How well do first-principles methods describe Fe3Sb2O4Br4 (Cmce)?

Volume: calculated: r2SCAN+rVV10 21.3 Å³/atom; r2SCAN+U+rVV10 21.69 Å³/atom | measured: 21.85 Å³/atom (293 K, diffraction)